DFT results

With PBEsol, we obtain for Sc3AlN4 in P-43m a lattice constant a of 4.733 Å, a density of 3.412 g/cm³ and a mean distance to the nearest neighbour of 1.997 Å.
Calculations on NaCl-type SrSe with PBE+D3 yield a static dielectric constant of 11. In experiments on it, the static permittivity is 8.5.
With HSE06, we obtain for HfTi4S5Se5 in P3m1 a theoretical band gap of 0.0 eV.
Calculations on a sheet of PbBr2 (+1.2% biaxial strain in its plane) with PET-OMat-S (machine-learned potential) yield an energy relative to the unstrained cell of 1.000 meV/atom and a mean in-plane stress, positive in tension of 0.225 N/m.